According to PBEsol, GeSc2Se2Te2 [I-4m2] has a theoretical smallest direct gap of 0.352 eV.

According to PBE, tetragonal CdFeTe₂ (cadmium iron telluride) [P4̄m2, tetragonal] has a formation energy of -0.10 eV per atom.

In the lab, ZrCo6Ge6 (P6/mmm) shows a density of 8.45 g/cm³ and a = 5.061, c = 7.808 Å (diffraction). According to PBEsol, hexagonal ZrCo₆Ge₆ (zirconium cobalt germanide) [P6/mmm, hexagonal] has a density of 8.777 g/cm³, a mean distance to the nearest neighbour of 2.431 Å, a lattice constant a of 4.997 Å, a lattice constant c of 7.704 Å and a mean distance from the Zr site to its 20 nearest neighbours of 3.019 Å.

According to GFN1-xTB (tight binding), wurtzite SiGe [P63mc] has a theoretical smallest direct gap of 1.050 eV.

According to GW (G0W0 from PBE), tetragonal ZnHgS₂ (zinc mercury sulfide) [P4̄m2, tetragonal] has a theoretical band gap of 1.15 eV.

At the MACE-MPA-0 (machine-learned potential) level, Mn2GaAl2Ge [P4mm] (-1.6% biaxial strain in the (001) plane) shows an energy relative to the unstrained cell of 3.971 meV/atom and a mean in-plane stress, positive in tension of -2.763 GPa.

According to PBEsol, Li3N [P6/mmm] (-1% biaxial strain in the (0001) plane) has an energy relative to the unstrained cell of 1.490 meV/atom and a mean in-plane stress, positive in tension of -1.694 GPa.

At the PBE+D3(BJ) level, MoSSe [P-6m2] shows a lattice constant a of 3.211 Å, a lattice constant c of 12.41 Å, a density of 6.205 g/cm³ and a mean distance to the nearest neighbour of 2.464 Å.

According to PBE, LaNi9In2 [P4/mbm] has a largest spin moment on one atom of 0.230 μB.

According to MACE-MPA-0 (machine-learned potential), monoclinic TiInN₂ (titanium indium nitride) [C2/m, monoclinic] (-0.5% uniaxial deformation along [010]) has an energy relative to the unstrained cell of 0.198 meV/atom and a uniaxial stress, positive in tension of -1.151 GPa.

According to vdW-DF-cx, monoclinic SnGeO₃ [C2/m, monoclinic] (biaxially strained by -1.5% in the (001) plane) (remark: doubtful) has a mean electron effective mass of 0.45 electron masses.

According to PET-OMat-S (machine-learned potential), trigonal CdMnO₂ (cadmium manganese oxide) [P3m1, trigonal] has a shear modulus (Hill average) of 22.10 GPa, a Young's modulus (Hill average) of 61.67 GPa, an elastic constant C11 of 131.9 GPa, an elastic constant C12 of 85.48 GPa, an elastic constant C13 of 83.95 GPa and an elastic constant C33 of 114.4 GPa.